First-principles data

Sc2AsPSe6Te2 in P1 / DFT (PBEsol) (remark: without LO-TO splitting) / top zone-centre optical mode 402 cm-1
BaAg2Pb2 in I4/mmm / optB86b-vdW / electronic DOS in a window of about ±0.2 eV centered on the Fermi energy 0.383 states/eV per atom
Cu2HgSiS4 in Pc, +1.5% shear strain between [001] and [010] / DFT (PBEsol) / lowest zone-center optical phonon frequency (negative if imaginary) 37.83 cm-1
GaAl3N2P2 in Pm, +4.5% uniaxial strain along [001], other dimensions held / DFT (r2SCAN) / average nearest-neighbour interatomic distance 2.059 Å / minimum first-shell distance around P 2.307 Å / distance from phosphorus to the furthest atom in its first coordination sphere 2.448 Å
YBiSbInO6 in R3, at 2 GPa / HLE16 / ⟨ε_∞⟩ 4.094 / orientationally averaged refractive index in the long-wavelength limit 2.023 / birefringence (n_e − n_o) -0.084
CsBr in P63/mmc / HSE06+BSE / binding energy E_b of the lowest-energy direct exciton 0.751 eV / E_X (lowest bright state) 4.393 eV / index of refraction at 589 nm (excitons included) 1.777 [lab value: CsBr (Pm-3m): refractive index 1.67 (infrared optical material)]
Mg5S4Se in I4/mmm / r²SCAN+rVV10 / cell volume per atom 18.0 A^3/atom
O in P42/mnm / PBEsol+D3(BJ) (remark: doubtful: it relaxed to a cell whose proportions differ from the given one's by over 8%) / cell volume per atom 19.7 A^3/atom
NiPtCuAl in Pmmm / SevenNet-l3i5 (machine-learned potential) / E_f -0.56 eV per atom
Pt3In in Cmmm / PET-OMat-S (machine-learned potential) / E_f -0.29 eV per atom
CdHfZn in I4mm / PET-OMat-S (machine-learned potential) / polycrystalline shear modulus in the Voigt-Reuss-Hill approximation 40.11 GPa / Hill Young's modulus E_H 104.2 GPa / second-order elastic constant C11 127.9 GPa / second-order elastic constant C12 75.77 GPa / second-order elastic constant C13 65.97 GPa / second-order elastic constant C33 108.8 GPa
In3PAs2 in Cmc21 / AK13 / harmonic mean of the directional hole effective masses 0.211 m0
CdHgS2 in P3m1, +2.4% biaxial strain in the (0001) plane / DFT (PBEsol) / lowest zone-center optical phonon frequency (negative if imaginary) 31.83 cm-1
Ca4GeSe5 in I4 / DFT (r2SCAN) (remark: doubtful) / m_e* 0.45 m0
W4Nb3 in R-3m / hybrid DFT (HSE06) / electronic DOS in a window of about ±0.2 eV centered on the Fermi energy 0.424 states/eV per atom
Ni2AuPb in P4/mmm / DFT-LDA / cell volume per atom 14.6 A^3/atom
K2Zn2PAs in P-6m2 / MS2 / cell volume per atom 25.2 A^3/atom
α-Bi2SeO5 in Aem2 / HSE06+D3(BJ) / calculated direct band gap 4.117 eV
VS2IBr in P-1 / MACE-MPA-0+D3(BJ) (machine-learned potential) (remark: doubtful: it relaxed to a cell whose proportions differ from the given one's by over 8%) / bulk modulus 25 GPa
MgCd2ZnO4 in Pm / MACE-MPA-0 (machine-learned potential) / E_f -1.65 eV per atom
TlNaTeBr4Cl2 in C2 / DFT (r2SCAN) / harmonic mean of the directional hole effective masses 1.109 m0
hcp Al, +3.6% shear strain between [1-100] and [0001] / DFT (r2SCAN) / electronic DOS in a window of about ±0.2 eV centered on the Fermi energy 0.389 states/eV per atom / mean Fermi speed 14.87 10⁵ m/s / τ 0.986 GPa
MgGeN2 in P63/mmc / SCAN / m_e* 0.21 m0
K4Pd2Te3Se in Cm / hybrid DFT (HSE06) / calculated E_g 1.05 eV
Hf2InN in R3m / DFT (r2SCAN) / crystal density 12.03 g cm⁻³ / average nearest-neighbour interatomic distance 2.452 Å / a 3.227 Å / unit-cell edge length c 22.31 Å / d_min(In–any atom) 3.081 Å
gamma-CuBr in F-43m / HSEsol / cell volume per atom 22.2 A^3/atom [lab value: volume 23.09 Å³/atom (diffraction)]
GaPSe4 in P-42c / PET-OMat-S+D3(BJ) (machine-learned potential) (remark: doubtful: it relaxed to a cell whose proportions differ from the given one's by over 8%) / polycrystalline shear modulus in the Voigt-Reuss-Hill approximation 12.59 GPa / Hill Young's modulus E_H 31.22 GPa / second-order elastic constant C11 76.44 GPa / second-order elastic constant C12 -2.46 GPa / second-order elastic constant C13 7.11 GPa / second-order elastic constant C33 23.78 GPa
ScAlO3 in P21/m, +3% biaxial strain in the (100) plane / DFT-LDA / cell volume per atom 11.8 A^3/atom [lab value: unstrained ScAlO3 (Pnma): volume 9.30 Å³/atom (diffraction)]
AgSbF6 in R-3 / DFT (r2SCAN) (remark: doubtful: it relaxed to a cell whose proportions differ from the given one's by over 8%) / second-order elastic constant C13 11.37 GPa / second-order elastic constant C33 18.43 GPa / second-order elastic constant C44 11.34 GPa / Poisson's ratio (Voigt–Reuss–Hill average) 0.323 / polycrystalline longitudinal elastic wave velocity v_l 2.091 km s⁻¹ / aggregate shear-wave velocity V_S 1.069 km s⁻¹
Rb3SeO4F in P-43m / WC / m_e* 0.61 m0
HfZr2Ti3Nb3Pd3 in Cmm2 / DFT (r2SCAN) / avg. distance from Zr to its 14 NNs 3.068 Å
TaMoGe2Si2 in Amm2 / DFT (r2SCAN) / electronic DOS in a window of about ±0.2 eV centered on the Fermi energy 0.263 states/eV per atom